Relaxed structures from a DFT study of interstitial P in LaAlO3 (R-3c)

They can include metastable forms and reference structures, such as a clean host or a free molecule. Learned potentials proposed many of the starting structures, and made any amorphous part.

A periodic cell (40 Al, 40 La, 120 O and 1 P atoms, charge +2, atomic moments summing to 0.8 μB), relaxed in r2SCAN:
201
Lattice="-2.6844 -4.6495 13.1107 8.0532 7.7492 8.7405 -13.4219 1.5498 4.3702" pbc="T T T"
La -5.394 -0.004 3.312
O -2.831 -0.024 3.315
La 0.03 0.005 3.293
O -1.249 2.168 3.273
O 1.439 2.437 3.275
Al -8.051 1.549 4.386
Al -2.687 1.55 4.369
O -2.558 3.124 5.414
La -2.679 -1.546 5.493
O -6.783 0.657 5.479
O -1.429 0.676 5.492
O -9.463 0.905 5.484
O -4.112 0.922 5.465
O 1.259 0.918 5.475
O -7.918 3.11 5.454
La -5.363 3.1 5.469
La -0.016 3.089 5.455
O 2.843 3.111 5.488
Al -2.682 4.642 6.549
Al 2.662 4.644 6.513
Al -10.734 0.006 6.577
Al -5.372 0.003 6.562
Al -0.006 -0.007 6.555
O -6.641 -0.911 7.645
O -1.266 -0.922 7.645
O -9.327 -0.672 7.649
O -3.944 -0.666 7.627
La -2.701 1.539 7.641
O -3.937 3.723 7.648
O -1.26 3.942 7.576
O -6.62 3.987 7.629
O 4.206 4.059 7.603
O -10.864 1.536 7.691
La -8.05 1.547 7.662
O -5.503 1.531 7.678
O -0.127 1.508 7.676
O -9.299 3.736 7.677
O 1.431 3.737 7.703
O 2.663 6.173 7.681
Al -2.685 -1.538 8.747
Al -0.081 3.049 8.708
Al -5.366 3.098 8.738
Al -8.057 -1.544 8.753
Al -10.727 3.099 8.764
P 3.996 5.292 8.854
O 5.458 4.771 9.662
O -4.102 -2.161 9.835
O -13.31 0.024 9.79
La -10.735 -0.005 9.842
O -7.918 0.02 9.817
La -5.38 0.017 9.832
O -2.559 0.01 9.818
La -0.017 -0.031 9.845
O -1.467 2.43 9.806
O -6.8 2.472 9.835
La -8.016 4.649 9.801
La -2.684 4.645 9.834
O -5.234 4.664 9.796
O -0.105 4.671 9.812
O 4.027 6.882 9.807
O -1.411 -2.413 9.864
O -9.485 2.207 9.877
O -4.128 2.217 9.876
O 1.192 2.167 9.91
O -1.434 6.921 9.888
O 1.274 7.055 9.854
O 6.681 7.144 9.86
La 2.141 4.336 10.27
Al -5.367 -3.023 10.908
Al -8.059 1.549 10.931
Al -2.698 1.536 10.919
Al -5.316 6.166 10.912
Al 5.411 6.247 10.989
Al -0.084 6.251 10.97
O -3.913 -3.759 11.978
La -13.397 -1.542 12.005
La -8.051 -1.545 12.017
O -5.481 -1.543 12.042
La -2.672 -1.534 12.025
O -9.312 0.625 12.03
O 1.437 0.576 12.033
O -3.943 0.65 12.033
O -11.999 0.858 11.99
O -6.632 0.892 12
O -1.261 0.864 11.998
La -10.764 3.071 12.032
O -8.206 3.087 12.041
La -5.339 3.08 12.012
O -6.588 5.256 12.022
O 4.078 5.267 11.999
O -3.931 5.509 11.984
La -2.692 7.763 12.033
O -0.136 7.758 12.048
O -10.86 -1.588 12.066
O -0.139 -1.575 12.061
La -0.145 3.036 12.144
O -2.783 3.075 12.052
O -1.291 5.316 12.067
O 1.332 5.547 12.122
O -5.379 7.73 12.053
O 2.528 2.997 12.171
Al -10.731 -0.015 13.121
Al -5.368 0.009 13.112
Al 0.009 -0.024 13.124
Al -8.002 4.559 13.103
Al -2.699 4.658 13.128
Al 2.687 4.652 13.212
La -10.747 -3.099 14.214
O -7.917 -3.116 14.199
La -5.35 -3.071 14.204
O -2.524 -3.053 14.177
O -9.464 -0.893 14.237
O -4.103 -0.865 14.242
O -6.788 -0.653 14.195
O -12.15 -0.64 14.218
O -1.418 -0.618 14.223
La -8.045 1.517 14.218
La -2.715 1.531 14.244
La 2.689 1.529 14.216
O -10.601 1.555 14.174
O -5.258 1.58 14.178
O 0.136 1.573 14.173
O -1.432 3.761 14.247
O -9.493 4.026 14.215
O -4.122 4.016 14.199
La -5.315 6.212 14.201
O -2.589 6.215 14.207
La -0.022 6.207 14.235
O 2.841 6.223 14.197
O -4.081 8.442 14.249
O -6.809 3.813 14.272
O 3.955 3.782 14.254
O 1.255 4.034 14.262
Al -8.044 -1.566 15.303
Al -13.408 -1.542 15.312
Al -2.671 -1.546 15.308
Al -10.728 3.01 15.329
Al -5.371 3.103 15.308
Al 0.003 3.1 15.328
O -6.646 7.026 16.322
O -14.663 -2.452 16.396
O -9.306 -2.467 16.403
O -11.991 -2.217 16.374
O -6.617 -2.231 16.351
La -10.72 -0.032 16.402
O -8.164 -0.03 16.416
La -5.369 -0.004 16.399
O -2.811 -0.026 16.438
La 0.009 -0.007 16.383
O -6.621 2.175 16.392
O -1.245 2.164 16.405
O -9.298 2.401 16.356
O -3.932 2.427 16.358
O 1.434 2.43 16.355
La -8.068 4.63 16.424
O -5.492 4.618 16.436
O -0.154 4.625 16.445
O 5.248 4.625 16.433
La -2.693 4.651 16.411
La 2.688 4.665 16.402
O -3.96 6.841 16.395
Al 2.69 1.547 17.419
Al -16.043 -3.061 17.518
Al -8.043 1.539 17.483
Al -2.68 1.55 17.494
Al -5.372 6.191 17.482
O 1.266 0.921 18.536
O -7.918 3.129 18.527
O -2.547 3.122 18.546
O 2.843 3.164 18.489
La -13.4 -1.55 18.596
O -12.163 0.657 18.623
O -6.791 0.677 18.614
O -1.43 0.679 18.643
O -9.47 0.905 18.569
O -4.106 0.923 18.576
La -5.362 3.096 18.574
La 0.009 3.116 18.563
O -4.104 5.326 18.613
O 1.273 5.342 18.587
O -6.794 5.574 18.578
O -1.412 5.565 18.606
Al -10.726 -0.006 19.672
Al -8.047 4.648 19.661
Al -2.679 4.639 19.676
La 3.039 1.814 20.454
La -8.028 1.544 20.749
O -9.297 3.722 20.74
O 1.429 3.791 20.739
O -1.261 3.935 20.741
O -6.619 3.974 20.727
O -10.854 1.527 20.777
O -5.464 1.515 20.799
La -2.704 1.535 20.776
O -3.937 3.723 20.764
Al -0.006 3.137 21.848
Al -5.356 3.096 21.851
O -9.43 2.225 22.932
O -6.777 2.457 22.929
La -7.942 4.698 22.87
O -5.257 4.685 22.91

A periodic cell (40 Al, 40 La, 120 O and 1 P atoms, charge +4, atomic moments summing to 0.8 μB), relaxed in r2SCAN:
201
Lattice="-2.6844 -4.6495 13.1107 8.0532 7.7492 8.7405 -13.4219 1.5498 4.3702" pbc="T T T"
O -2.875 -0.023 3.284
La 0.016 0.004 3.257
La -5.367 0.053 3.28
O 1.255 2.337 3.399
Al -2.679 1.548 4.364
Al -8.046 1.572 4.367
O -1.268 0.692 5.314
O -6.643 0.748 5.377
La 0.014 3.09 5.41
O 2.839 3.088 5.449
La -2.635 -1.525 5.465
La -5.362 3.118 5.466
O -2.493 3.09 5.488
O -9.316 0.818 5.57
O -3.951 0.844 5.583
Al 0.023 0.005 6.512
Al 2.7 4.64 6.549
Al -10.755 0.025 6.569
Al -5.341 0.023 6.576
Al -2.683 4.646 6.571
O -6.756 -0.811 7.545
O -1.393 -0.845 7.532
O 1.272 3.843 7.523
O -9.49 3.88 7.47
O -4.119 3.853 7.511
La -2.715 1.538 7.598
O -10.835 1.556 7.648
O -0.194 1.572 7.593
La 5.39 6.205 7.645
O -9.438 -0.752 7.729
La -8.029 1.593 7.66
O -5.463 1.555 7.681
O -4.081 -0.709 7.777
O -6.802 3.893 7.781
O 3.953 3.883 7.768
O -1.482 3.894 7.885
Al -0.006 3.146 8.584
Al -2.733 -1.591 8.706
Al -10.722 3.105 8.696
Al -5.332 3.112 8.74
Al -8.038 -1.546 8.767
O 1.565 2.077 9.513
La -0.111 -0.361 9.603
O -1.29 -2.455 9.666
O -9.27 2.329 9.701
O -3.724 2.36 9.712
O -1.241 6.877 9.699
O 4.093 6.898 9.722
O -13.275 -0.014 9.848
La -10.723 -0.023 9.815
O -7.891 0.019 9.8
La -5.359 -0.005 9.839
O -2.523 -0.007 9.843
O -5.216 4.65 9.832
La -8.014 4.672 9.819
La 2.738 4.726 9.782
O -3.953 -2.307 9.923
O -11.981 2.351 9.922
O 0.2 4.526 9.92
La -2.733 4.729 9.861
O 1.428 6.984 9.933
O -6.537 2.335 9.972
O -3.936 7.007 9.961
O 6.778 7.039 9.959
O -0.711 2.096 10.147
Al -5.352 -3.107 10.935
Al -7.996 1.53 10.906
P 0.817 2.081 10.865
Al -5.376 6.21 10.931
Al 5.37 6.2 10.922
Al 0.028 6.254 10.922
Al -2.676 1.494 11.026
O 1.067 0.692 11.546
O 2.162 2.817 11.676
La -10.61 3.037 11.842
O -9.437 0.719 11.854
O -4.144 0.797 11.887
O 3.917 5.281 11.884
O -6.79 5.396 11.879
O -10.88 -1.561 12.009
La -8.016 -1.572 12.004
O -5.448 -1.561 12.028
La -2.699 -1.587 12.024
O -0.175 -1.565 11.998
O -8.136 3.079 12.007
La -5.352 3.115 12.03
O -2.709 3.148 12.037
O -1.461 5.527 11.976
O -5.5 7.745 12.032
La -2.687 7.787 12.04
O -0.113 7.797 11.994
O -4.086 -3.854 12.12
O -12.091 0.834 12.101
O -6.766 0.763 12.125
O -4.134 5.455 12.135
O 1.286 5.535 12.196
O -1.54 0.732 12.253
La -0.227 3.633 12.492
Al -2.684 -4.644 13.11
Al -10.671 -0.03 13.081
Al -5.329 -0.019 13.104
Al -0.102 -0.017 13.131
Al -8.004 4.654 13.098
Al -2.814 4.732 13.184
Al 2.695 4.796 13.206
O -9.287 -0.887 14.044
O 4.005 3.728 13.988
O -3.906 -0.782 14.081
O 0.136 1.616 14.146
O -6.594 3.85 14.069
O -3.962 8.53 14.114
La -10.719 -3.093 14.19
O -7.883 -3.136 14.243
La -5.352 -3.113 14.197
O -2.544 -3.078 14.179
O -10.405 1.469 14.215
La -7.88 1.47 14.155
O -5.241 1.536 14.22
O -7.885 6.218 14.188
La -5.383 6.24 14.219
O 2.895 6.241 14.243
O -2.626 6.256 14.217
O -6.603 -0.761 14.314
O -11.993 -0.746 14.301
La -2.713 1.532 14.273
La 2.673 1.55 14.29
O -9.19 3.945 14.345
O -3.986 3.907 14.319
O -1.411 3.954 14.349
O 1.387 3.973 14.317
La -0.035 6.378 14.326
O -1.214 -0.76 14.396
Al -10.313 2.938 15.182
Al -13.415 -1.599 15.304
Al -8.026 -1.557 15.29
Al -2.675 -1.557 15.296
Al -5.36 3.108 15.303
Al 0.001 3.099 15.414
O -14.827 -2.387 16.263
O -4.102 -2.377 16.259
O -9.45 -2.335 16.287
O -8.191 0.03 16.347
O -1.38 2.242 16.316
O -6.785 2.317 16.276
O 3.965 2.283 16.276
O 5.169 4.658 16.311
O -4.087 6.961 16.312
La -10.698 -0.081 16.379
La -5.352 -0.018 16.403
O -2.829 -0.013 16.412
La 0.007 -0.005 16.422
La -7.929 4.688 16.419
O -5.478 4.667 16.392
La -2.688 4.657 16.426
La 2.67 4.659 16.441
O -12.138 -2.266 16.508
O -6.772 -2.259 16.526
O -4.084 2.361 16.52
O 1.301 2.352 16.494
O -0.086 4.632 16.471
O -6.78 7.019 16.497
O -9.491 2.387 16.613
Al -8.029 1.548 17.493
Al -2.668 1.54 17.509
Al 2.698 1.547 17.491
Al -5.352 6.213 17.486
O -11.957 0.841 18.32
O -6.605 0.719 18.43
O -1.256 0.72 18.471
O -3.978 5.371 18.493
O 1.427 5.414 18.503
La -13.429 -1.547 18.561
O -10.603 -1.528 18.561
O -7.874 3.082 18.604
La -5.353 3.07 18.577
O -2.519 3.096 18.59
La 0.019 3.094 18.607
O 2.815 3.099 18.569
O -9.285 0.793 18.702
O -3.926 0.801 18.741
O 1.433 0.798 18.687
O -6.68 5.47 18.654
O -1.277 5.487 18.692
Al -10.726 0.014 19.643
Al -8.066 4.637 19.655
Al -2.664 4.648 19.671
O -10.869 1.558 20.732
La -2.661 1.589 20.743
O -4.072 3.815 20.655
O 1.29 3.838 20.663
La -5.341 6.102 20.689
O -0.117 1.544 20.758
La -8.043 1.553 20.75
O -5.524 1.558 20.755
O -1.387 3.915 20.877
O -6.758 3.955 20.883
Al -5.353 3.093 21.859
Al 0.022 3.103 21.857
O -9.309 2.291 22.822
La -8.056 4.632 22.941
O -5.179 4.616 22.963

A periodic cell (40 Al, 40 La and 120 O atoms), relaxed in r2SCAN:
200
Lattice="-2.6844 -4.6495 13.1107 8.0532 7.7492 8.7405 -13.4219 1.5498 4.3702" pbc="T T T"
La -5.374 0.002 3.273
O -2.873 0.004 3.273
La -0.002 0.003 3.274
O 1.304 2.415 3.383
Al -8.054 1.552 4.367
Al -2.684 1.552 4.368
O -6.672 0.687 5.349
O -1.303 0.687 5.349
La -2.681 -1.547 5.459
O -7.867 3.1 5.463
La -5.365 3.1 5.461
O -2.494 3.1 5.462
La 0.004 3.103 5.46
O 2.87 3.101 5.462
O -9.357 0.863 5.568
O -3.988 0.863 5.568
O 1.381 0.862 5.568
Al -10.737 0.002 6.552
Al -5.369 0.002 6.553
Al 0 0.002 6.552
Al 2.684 4.652 6.553
O -6.751 -0.86 7.535
O -1.382 -0.857 7.537
O -9.434 3.791 7.539
O -4.063 3.788 7.539
O 1.307 3.79 7.541
O -10.923 1.553 7.644
La -8.058 1.553 7.646
O -5.558 1.553 7.643
La -2.688 1.554 7.645
O -0.188 1.555 7.641
La 5.364 6.202 7.644
O -9.435 -0.685 7.755
O -4.066 -0.683 7.756
O -6.748 3.966 7.754
O -1.378 3.97 7.755
O 3.991 3.967 7.752
Al -8.054 -1.547 8.737
Al -2.684 -1.547 8.738
Al -10.738 3.102 8.739
Al -5.369 3.102 8.738
Al 0 3.102 8.738
O -1.303 -2.411 9.72
O -9.357 2.24 9.723
O -3.99 2.237 9.722
O 1.378 2.235 9.722
O -1.307 6.884 9.721
O 4.064 6.887 9.721
O -13.235 0 9.834
La -10.734 0.003 9.83
O -7.867 0.002 9.832
La -5.367 0.003 9.831
O -2.497 0 9.834
La 0.003 0.003 9.831
O 0.189 4.648 9.835
La -8.051 4.652 9.83
O -5.181 4.651 9.831
La -2.681 4.652 9.83
La 2.688 4.652 9.83
O -3.987 -2.237 9.938
O -6.674 2.415 9.939
O -1.305 2.413 9.937
O 1.379 7.063 9.936
O 6.749 7.064 9.939
Al -5.368 -3.097 10.923
Al -8.054 1.552 10.924
Al -2.685 1.552 10.923
Al 2.684 1.552 10.923
Al -5.369 6.201 10.923
Al 0 6.202 10.923
Al 5.369 6.202 10.923
O -9.435 0.691 11.907
O -4.065 0.692 11.91
O 1.305 0.689 11.908
O -6.746 5.337 11.91
O -1.378 5.339 11.91
O 3.99 5.338 11.908
La -13.425 -1.548 12.014
O -10.926 -1.546 12.014
La -8.055 -1.548 12.016
O -5.554 -1.546 12.014
La -2.688 -1.547 12.017
O -0.189 -1.546 12.014
La -10.742 3.102 12.017
O -8.241 3.102 12.015
La -5.372 3.102 12.016
O -2.871 3.103 12.014
La -0.005 3.103 12.016
O 2.494 3.104 12.013
O -5.556 7.752 12.016
La -2.688 7.752 12.014
O -0.189 7.754 12.012
O -4.066 -3.784 12.125
O -12.119 0.867 12.127
O -6.75 0.865 12.125
O -1.38 0.866 12.125
O -4.061 5.518 12.122
O 1.305 5.519 12.125
Al -2.685 -4.647 13.108
Al -10.737 0.003 13.109
Al -5.369 0.002 13.109
Al 0 0.002 13.108
Al -8.053 4.652 13.108
Al -2.685 4.652 13.108
Al 2.683 4.652 13.108
O -9.357 -0.863 14.09
O -3.988 -0.86 14.093
O -6.677 3.787 14.096
O -1.307 3.788 14.094
O 4.063 3.784 14.09
O -3.988 8.439 14.091
La -10.734 -3.097 14.201
O -7.867 -3.1 14.205
La -5.367 -3.097 14.2
O -2.498 -3.098 14.202
O -10.548 1.55 14.204
La -8.049 1.551 14.203
O -5.183 1.551 14.203
La -2.681 1.552 14.202
O 0.187 1.552 14.201
La 2.687 1.552 14.199
O -7.865 6.201 14.202
La -5.365 6.203 14.201
O -2.498 6.2 14.202
La 0 6.204 14.198
O 2.873 6.199 14.203
O -12.04 -0.686 14.31
O -6.672 -0.687 14.309
O -1.304 -0.685 14.31
O -9.36 3.966 14.308
O -3.991 3.965 14.305
O 1.377 3.966 14.306
Al -13.422 -1.547 15.293
Al -8.053 -1.548 15.293
Al -2.685 -1.547 15.294
Al -5.369 3.103 15.293
Al 0 3.102 15.293
O -14.803 -2.409 16.277
O -9.435 -2.407 16.279
O -4.066 -2.409 16.277
O -6.746 2.24 16.281
O -1.378 2.238 16.28
O -4.065 6.891 16.279
La -10.741 0.003 16.386
O -8.242 0.005 16.382
La -5.373 0.002 16.387
O -2.872 0.003 16.385
La -0.004 0.003 16.386
La -8.056 4.652 16.385
O -5.555 4.654 16.384
La -2.689 4.653 16.383
O -0.188 4.652 16.385
La 2.681 4.652 16.384
O 5.181 4.655 16.382
O -12.12 -2.232 16.498
O -6.75 -2.233 16.497
O -9.431 2.42 16.495
O -4.061 2.418 16.491
O 1.307 2.417 16.491
O -6.748 7.066 16.494
Al -8.053 1.552 17.479
Al -2.684 1.552 17.479
Al 2.684 1.552 17.478
Al -5.369 6.202 17.478
O -12.043 0.687 18.462
O -6.676 0.684 18.462
O -1.307 0.688 18.465
O -3.988 5.338 18.461
O 1.381 5.339 18.461
La -13.419 -1.547 18.571
O -7.865 3.1 18.574
La -5.363 3.101 18.57
O -2.496 3.102 18.571
La 0.004 3.104 18.571
O 2.871 3.101 18.573
O -9.36 0.863 18.676
O -3.991 0.867 18.676
O 1.377 0.865 18.675
O -6.675 5.513 18.675
O -1.304 5.515 18.679
Al -10.738 0.002 19.664
Al -5.369 0.003 19.664
Al -8.053 4.652 19.663
Al -2.685 4.652 19.663
O -4.063 3.788 20.649
O 1.304 3.791 20.649
O -9.431 3.789 20.651
O -10.925 1.554 20.753
La -8.057 1.553 20.756
O -5.558 1.554 20.754
La -2.688 1.552 20.755
O -0.187 1.554 20.755
O -6.747 3.97 20.865
O -1.38 3.967 20.865
Al -5.369 3.103 21.848
Al 0 3.103 21.849
O -9.36 2.237 22.835
O -5.179 4.65 22.945
La -8.05 4.654 22.941
O -6.676 2.417 23.048

A periodic cell (16 Al, 16 La, 48 O and 1 P atoms, charge -1), relaxed in r2SCAN with forces of up to 0.13 eV/Å left:
81
Lattice="-5.3688 3.0997 8.7405 -5.3688 -3.0997 -8.7405 0 -6.1993 8.7405" pbc="T T T"
La -5.499 -3.128 -5.591
O -3.563 -2.98 -4.425
Al -8.028 -1.56 -4.38
O -5.226 -4.623 -3.301
O -6.729 -2.4 -3.29
O -4.136 -1.697 -2.763
Al -5.351 -3.036 -2.161
La -5.35 -6.165 -1.151
O -6.657 -4.055 -1.167
O -3.964 -3.773 -1.11
La -8.075 -1.561 -1.109
La -2.659 -1.52 -1.036
O -5.667 -1.636 -0.903
Al -2.684 -4.623 -0.037
Al -5.415 -0.024 0.026
O -9.532 -1.187 0.878
O -6.734 -5.619 1.035
O -4.059 -5.384 1.038
O -7.883 -3.256 0.993
O -6.844 -0.69 1.049
O -1.425 -0.691 1.042
La -5.342 -3.136 1.084
O -2.61 -3.114 1.092
O -4.11 -0.874 1.138
O -5.182 -7.837 1.157
Al -8.074 -1.856 2.02
Al -5.322 -6.236 2.191
Al -2.691 -1.573 2.177
P -7.989 0.023 2.981
O -6.586 -2.466 3.122
La -8.011 -4.711 3.244
O -5.412 -4.696 3.242
O -9.297 -2.572 3.217
O -1.254 -2.241 3.221
O -6.659 -7.055 3.263
La -2.64 -4.664 3.298
O -3.919 -2.417 3.312
La -5.293 0.01 3.284
O -2.718 -0.01 3.26
O -3.944 -6.777 3.389
Al -10.7 -3.087 4.342
Al -5.343 -3.136 4.317
Al -2.723 -7.55 4.589
O -6.766 -3.835 5.399
O -5.335 -1.564 5.422
La -2.65 -1.538 5.445
O -4.06 0.822 5.414
O -7.978 -6.216 5.454
La -5.419 -6.13 5.467
O -2.453 -6.058 5.534
O -9.449 -3.98 5.461
O -4.093 -3.957 5.478
O -1.387 -3.699 5.455
La -7.98 -1.642 5.452
O -6.781 0.726 5.483
Al -8.056 -4.661 6.52
Al -5.39 0.022 6.519
Al -2.671 -4.61 6.577
O -5.522 1.624 7.511
O -6.64 -5.294 7.614
O -8.122 -3.055 7.561
La -5.347 -3.095 7.623
O -2.836 -3.1 7.617
O -3.989 -0.689 7.602
O -9.311 -5.492 7.66
O -3.98 -5.509 7.707
O -1.259 -5.223 7.703
O -6.642 -0.849 7.651
Al -2.672 -1.611 8.681
Al -5.348 3.076 8.701
La -8.033 -4.508 9.673
La -2.703 -4.653 9.811
O -6.752 -2.395 9.803
O -4.073 -2.291 9.796
La -5.401 -0.088 9.803
O -5.321 -4.666 9.873
Al -5.37 -3.099 10.942
O -3.945 -3.808 11.991
O -5.439 -1.525 11.984
O -6.612 -3.761 12.154
La -5.349 -3.096 14.172

A periodic cell (40 Al, 40 La, 120 O and 1 P atoms, charge -1), relaxed in r2SCAN:
201
Lattice="-2.6844 -4.6495 13.1107 8.0532 7.7492 8.7405 -13.4219 1.5498 4.3702" pbc="T T T"
La -0.16 -0.013 3.166
La -5.376 0 3.288
O -2.818 0.003 3.27
O -1.321 2.232 3.262
O 1.373 2.556 3.427
Al -8.074 1.535 4.374
Al -2.696 1.562 4.382
O -9.487 0.783 5.352
La -2.655 -1.534 5.485
O -6.777 0.656 5.475
O -1.39 0.691 5.468
O -4.094 0.88 5.452
O -7.977 3.077 5.511
La -5.38 3.102 5.466
O -2.596 3.11 5.481
La -0.073 3.193 5.511
O 2.902 3.263 5.529
O 1.208 1.406 6.002
Al -5.353 -0.006 6.558
Al -0.001 0.079 6.615
Al 2.67 4.697 6.602
P -10.681 1.569 7.362
O -1.282 -0.916 7.637
O -5.447 1.558 7.644
O -6.633 3.981 7.642
La 5.358 6.202 7.641
O -6.62 -0.887 7.669
O -3.951 -0.647 7.655
La -7.967 1.574 7.668
La -2.722 1.56 7.677
O -3.969 3.785 7.674
O 1.372 3.779 7.685
O -1.309 4.022 7.683
O 4.081 4.025 7.71
O -9.302 3.995 7.802
O -0.344 1.504 7.879
Al -2.683 -1.537 8.74
O -11.62 1.662 8.701
Al -5.363 3.11 8.751
Al -0.037 3.114 8.79
Al -10.809 3.31 8.994
O -1.421 -2.447 9.824
O -4.095 -2.163 9.85
O -7.999 0.012 9.793
La -5.386 0 9.84
O -2.525 0.026 9.839
La -0.011 0.01 9.842
O -4.111 2.203 9.847
O -6.786 2.425 9.825
O -5.257 4.642 9.848
La -8.054 4.661 9.837
La -2.707 4.667 9.842
O 0.159 4.674 9.835
O -1.424 6.844 9.824
O 1.261 7.109 9.835
O 6.59 7.082 9.783
La -10.681 -0.095 9.884
O -13.292 0.012 9.859
O 1.269 2.223 9.869
O -9.488 2.313 9.937
O -1.439 2.549 9.95
La 2.667 4.653 9.852
O 3.929 6.847 9.85
Al -5.364 -3.088 10.931
Al -8.082 1.57 10.937
Al -2.698 1.567 10.949
Al -5.392 6.208 10.909
Al -0.004 6.197 10.923
Al 5.335 6.181 10.919
Al 2.683 1.559 10.958
O -5.599 7.802 11.887
O -3.952 -3.703 12.035
O -10.866 -1.552 12.02
La -8.055 -1.556 12.027
O -5.531 -1.551 12.033
La -13.421 -1.511 11.992
La -2.701 -1.542 12.012
O -0.151 -1.499 11.964
O -9.313 0.642 12.047
O -3.97 0.63 12.007
O 1.409 0.673 12.026
O -12.012 0.909 12.038
O -6.65 0.879 11.999
La -5.399 3.095 12.021
La 0.006 3.107 12.029
O 2.548 3.107 12.034
O -6.654 5.322 12.04
O -1.277 5.254 11.981
O 4.092 5.309 12.036
O -3.984 5.546 11.999
O 1.418 5.55 12.022
La -2.699 7.737 11.998
O -0.126 7.747 11.988
O -1.292 0.92 12.059
La -10.726 3.143 12.116
O -8.154 3.103 12.063
O -2.902 3.073 12.058
Al -10.743 0.006 13.121
Al -5.373 -0.005 13.111
Al 0.003 0.037 13.109
Al -2.701 4.588 13.084
Al 2.692 4.65 13.122
Al -8.064 4.655 13.135
Al -5.375 9.26 13.069
O -4.178 8.126 13.987
O -2.51 6.051 14.11
O -2.522 -3.154 14.246
La -10.748 -3.101 14.21
O -7.912 -3.097 14.21
La -5.381 -3.086 14.19
O -9.478 -0.906 14.217
O -4.08 -0.917 14.183
O -12.157 -0.653 14.185
O -6.785 -0.655 14.21
O -1.392 -0.689 14.213
O -10.592 1.546 14.236
O -5.235 1.533 14.204
La -2.69 1.531 14.223
O 0.154 1.538 14.222
La 2.691 1.545 14.221
La -8.052 1.551 14.214
O -6.787 3.742 14.22
O -1.403 3.7 14.198
O 3.958 3.748 14.212
O -9.457 3.998 14.25
O -4.117 3.971 14.221
O 1.281 3.987 14.204
La -5.424 6.123 14.185
O -7.931 6.185 14.231
La 0.02 6.182 14.205
O 2.824 6.194 14.217
Al -2.726 7.432 15.14
Al -8.064 -1.554 15.306
Al -2.677 -1.55 15.334
Al -13.425 -1.542 15.259
Al -5.381 3.085 15.314
Al 0.019 3.073 15.301
O -3.979 6.69 16.317
O -1.244 6.801 16.26
O -14.691 -2.426 16.384
O -9.334 -2.441 16.416
O -12.001 -2.17 16.368
O -6.662 -2.204 16.399
La -10.723 0.017 16.383
O -8.206 -0.004 16.386
La -5.38 -0.006 16.394
O -2.87 0.035 16.367
La 0.037 0.001 16.421
O -6.652 2.165 16.384
O -1.278 2.204 16.397
O -9.331 2.442 16.411
O -3.974 2.44 16.403
O 1.442 2.424 16.378
O -5.572 4.601 16.435
La -2.648 4.585 16.396
O -0.048 4.556 16.436
La 2.69 4.642 16.389
La -8.065 4.651 16.409
O 5.215 4.667 16.388
O -6.658 7.085 16.382
Al -8.056 1.542 17.488
Al -2.694 1.553 17.489
Al 2.701 1.569 17.483
Al -5.366 6.195 17.479
Al 0.011 6.154 17.459
La -13.416 -1.406 18.413
O -12.125 0.685 18.548
O -6.8 0.648 18.577
O -1.424 0.693 18.591
O -9.462 0.862 18.563
O -4.119 0.902 18.583
O 1.285 0.964 18.605
O -7.913 3.095 18.587
La -5.373 3.107 18.577
O -2.562 3.098 18.579
La -0.003 3.106 18.578
O 2.849 3.128 18.574
O -4.092 5.307 18.589
O 1.282 5.333 18.599
O -1.382 5.479 18.584
O -6.788 5.562 18.581
Al -10.744 0.019 19.692
Al -5.4 0.019 19.682
Al -2.685 4.628 19.68
Al -8.047 4.664 19.674
O -10.809 1.622 20.711
O -5.529 1.574 20.744
La -8.071 1.556 20.762
La -2.693 1.554 20.782
O -0.159 1.564 20.779
O -3.947 3.75 20.771
O -9.295 3.786 20.782
O 1.415 3.751 20.767
O -6.626 4.027 20.753
O -1.271 3.999 20.773
Al -5.376 3.11 21.841
Al -0.01 3.101 21.862
O -9.48 2.178 22.912
O -6.798 2.441 22.912
O -5.231 4.643 22.949
La -8.051 4.656 22.928
